Y2BiTe (space group R-3m), (11-20) surface, 4.4 Å film; AM05 (remark: doubtful: it includes the strain energy of another functional's geometry); surface formation energy: 0.8 J m⁻²
Pd7InSb2As2 (space group C2/m), neutral Sb interstitial, 48-atom cell, from the pure elements; r²SCAN; formation enthalpy: 0.8 eV
Au₆CuSn₁₂ (space group No. 148), (0001) surface plane, 7.6-Å-thick slab; r²SCAN; mean nearest-neighbour (NN) spacing: 2.701 angstrom; slab thickness d between the centres of the outermost atoms: 6.134 angstrom; shortest interatomic distance: 2.598 angstrom
Bi₃PS₃ (space group No. 11), (010) surface plane, 4.1-Å-thick slab; HSE; ionization potential (IP): 5.6 eV
Cs2SnBr2Cl4 (space group I4/mmm), Se substituting for Br, 1 in 8; HSE06+SOC (remark: doubtful: a hybrid seldom loses a moment, so this one has probably kept a false state from its start); calculated largest energy gap near the Fermi level: 1.983 eV; calculated E_gap (HOMO-LUMO): 1.983 eV; total spin magnetic moment of the cell: 0.084 μ_B; max. atomic spin moment m_s: 0.046 μ_B
Te₄AsP₃S₂ (space group No. 8); rVV10; theoretical density: 4.565 g/cm3; mean nearest-neighbour (NN) spacing: 2.442 angstrom; length of lattice vector a: 20.39 angstrom; unit-cell edge length b: 3.925 angstrom; unit-cell edge length c: 6.859 angstrom; cell angle beta (conventional cell): 100.3 °
Rh₃Ga (space group No. 59); GGA-PBEsol; K_0: 247 GPa
Mg2CdHgSe4 (space group I-42m), Ga substituting for Hg, 1 in 4; HSE; calculated largest energy gap near the Fermi level: 1.842 eV; calculated E_gap (HOMO-LUMO): 0.000 eV
La₆Ru₆Zn₂Cd (space group No. 71); r²SCAN; theoretical density: 8.441 g/cm3; mean nearest-neighbour (NN) spacing: 2.776 angstrom; length of lattice vector a: 5.829 angstrom; unit-cell edge length b: 8.464 angstrom; unit-cell edge length c: 13.42 angstrom; average distance between Zn and its 4 nearest neighbours: 2.690 angstrom
Ti₃ZnC₂ (space group No. 194), neutral Ti-site vacancy (V_Ti) (6-fold site), 48-atom supercell; r²SCAN; average DOS within approximately ±0.4 eV of the Fermi level: 0.523 states/eV per atom
Cs2AuBi (space group Cmcm), neutral Au-on-Cs antisite, 32-atom cell; GGA-PBEsol; calculated largest energy gap near the Fermi level: 0.674 eV; calculated E_gap (HOMO-LUMO): 0.674 eV
ScTaO₄ (space group No. 10), neutral antisite Ta on the Sc sublattice (Ta_Sc), 24-atom supercell; HSE06+D3(BJ) (remark: doubtful: the moment doesn't fit the electron count, so bands are partly filled on this k-mesh); calculated largest energy gap near the Fermi level: 4.077 eV; calculated E_gap (HOMO-LUMO): 0.000 eV; total spin magnetic moment of the cell: 1 μ_B; max. atomic spin moment m_s: 0.639 μ_B
SrCrNiP₂ (space group No. 119), (100) surface plane, 7.6-Å-thick slab; HSE (remark: doubtful); calculated E_gap: 0.0 eV
rhombohedral perovskite BaCeO₃; r²SCAN; length of lattice vector a: 6.270 angstrom; unit-cell edge length c: 15.11 angstrom; theoretical density: 6.304 g/cm3; mean nearest-neighbour (NN) spacing: 2.337 angstrom; shortest interatomic distance: 2.249 angstrom; vs expt.: a = 6.262, c = 15.3 Å (diffraction); BaCeO3 (tetragonal perovskite): density 6.363 g/cm³ (theoretical density)
ordered Ge₂.₅Si₁.₅C (space group No. 44), (100) surface plane, 5.4-Å-thick slab; HSE (remark: doubtful: the cells may differ in a second way, such as a distortion that only some of them made, so their differences needn't come from the stated change); average DOS within approximately ±0.2 eV of the Fermi level: 0.222 states/eV per atom
Ga2Te4Se (space group C2/m); HSE06+D3(BJ); Voigt–Reuss–Hill shear modulus: 20.19 GPa; Hill Young's modulus E_H: 49.11 GPa; highest Γ-point phonon frequency of the simulation cell: 265.8 cm⁻¹; Poisson's ratio (Voigt–Reuss–Hill average): 0.216